At the r2SCAN meta-GGA level, Tl2SnS3 [Cmc21] shows a volume of 28.9 Å³ per atom. When Tl2SnS3 (C2/m) is measured, the volume is 27.15 Å³/atom (diffraction).

According to r2SCAN meta-GGA, CeCoC2 [Amm2] has a volume of 12.8 Å³ per atom.

At the r2SCAN+rVV10 level, LaPtAs [P-6m2] shows a volume of 22.3 Å³ per atom.

According to PBE+U, wurtzite MnO [P63mc] has a volume of 13.9 Å³ per atom. Measurements on MnO (P63mc) find a volume of 13.26 Å³/atom (diffraction).

At the r2SCANh level, Ba2BiO3I [P1] shows a volume of 29.1 Å³ per atom.

According to DFT (PBE), K2HfSe3 [Cmcm] has a volume of 33.2 Å³ per atom.

At the r2SCAN+rVV10 level, Ti4Ta5C8Cl2 [P3m1] shows a volume of 12.1 Å³ per atom.

According to HSE06 hybrid DFT, KSc(SO4)2 [P-3m1] has a volume of 15.6 Å³ per atom.

At the r2SCAN meta-GGA level, Lu2TaO4(AsO4) [I-4m2] shows a volume of 13.4 Å³ per atom.

At the r2SCAN meta-GGA level, B19 VPt [Pmma] shows a volume of 14.3 Å³ per atom. Measurements on VPt (P4/mmm) find a volume of 14.08 Å³/atom (diffraction).

At the DFT (PBE) level, elpasolite Cs2NaTlF6 shows a volume of 19.4 Å³ per atom.

At the DFT (PBE) level, RbCr2F6 [Fd-3m] shows a volume of 16.2 Å³ per atom.